Simulation summary

| Formula | Symmetry | System | Functional | Remark | Formation energy from the elements [eV/atom] | observed |
|---|---|---|---|---|---|---|
| RuRh₃Co₂ | C2/m | - | SevenNet-l3i5 (machine-learned potential) | - | 0.14 | - |
| Rb₂TaNbO₆ | P4/mmm | - | MACE-MPA-0 (machine-learned potential) | - | -2.61 | - |
| ScAlTe₃ | P3m1 | - | PBE+D3(BJ) | - | -0.57 | - |
| Co4GeSn | P-6m2 | - | r2SCAN meta-GGA | doubtful: it includes the strain energy of another functional's geometry | 0.24 | - |
| Mo₂Ir | Fm-3m | - | MACE-MPA-0 (machine-learned potential) | - | 0.54 | - |
| MgZnSe2 | P3m1 | - | DFT-LDA | - | -0.90 | - |
| LaTi2ScO6 | Cm | - | DFT (PBEsol) | - | -3.10 | - |
| Y₂In₃AlN₆ | Cm | - | PET-OMAD-S (machine-learned potential) | - | -0.67 | - |
| TiMoC₂ | P4/mmm | - | r2SCAN meta-GGA | - | -0.55 | - |
| CoPt | Imm2 | - | rSCAN | doubtful: it includes the strain energy of another functional's geometry | -0.11 | CoPt (P4/mmm): formation enthalpy -25 kJ/mol (thermochemical compilation) |
| Pb3ZrHf2O9 | P4/mmm | - | DFT (PBEsol) | - | -2.59 | - |
| Ti₂S₃Se | P3m1 | - | PBE+D3(BJ) | - | -1.34 | - |
| Sc₈Se₃Te | P3m1 | - | PBE+D3(BJ) | - | -0.94 | - |
| SiIn | I-4m2 | - | DFT (PBE) | - | 0.43 | - |
| CuNiSn2 | P-3m1 | - | DFT (PBE) | - | -0.14 | - |
| CdMgAuSn | F-43m | - | PET-MAD-S 1.6 (machine-learned potential) | - | -0.04 | - |
| Pb₃ZrSn₂O₉ | Cmmm | - | MACE-MPA-0 (machine-learned potential) | - | -1.86 | - |
| BaCaSn₂O₆ | P4/mmm | - | vdW-DF-cx | doubtful: it includes the strain energy of another functional's geometry | -2.28 | - |
| SrMg2Al2 | Cm | - | DFT (PBEsol) | doubtful: it includes the strain energy of another functional's geometry | -0.09 | - |
| Cd₆S₃Se₂Te | P4/mmm | - | SevenNet-l3i5 (machine-learned potential) | - | -0.43 | - |
| Pb₂SeTe | Pm | - | DFT-LDA | doubtful: it includes the strain energy of another functional's geometry | -0.40 | - |
| BaV₃O₈ | P2₁/m | - | PBE+U | - | -2.64 | - |
| Zr₄Co₄Sb₃As | P-43m | - | PET-OMat-S (machine-learned potential) | - | -0.77 | - |
| Mg₈Cr₂Ir₁₅ | C2/m | - | DFT (PBE) | - | -0.22 | - |
| CoNi3GeSi3 | Pm | - | PET-OMat-S (machine-learned potential) | - | -0.43 | - |
| CdZnSi₂O₆ | R3 | - | DFT (PBE) | doubtful: it includes the strain energy of another functional's geometry | -2.03 | - |
| Sm2CoNiO6 | P21/c | - | PBE+U | - | -2.58 | - |
| MgO (magnesium monoxide) | - | ultrathin sheet | r2SCAN meta-GGA | - | -2.53 | - |
| Pr₂Mn₂OsB₅ | C2 | - | DFT (PBE) | - | -0.38 | - |
| LaLuIn₂O₆ | R32 | - | DFT (PBE) | doubtful: it includes the strain energy of another functional's geometry | -2.39 | - |
| LiHTa₂O₆ | R3 | - | SevenNet-l3i5 (machine-learned potential) | - | -2.22 | - |
| MoPN₃ | Amm2 | - | DFT-LDA | - | -0.80 | - |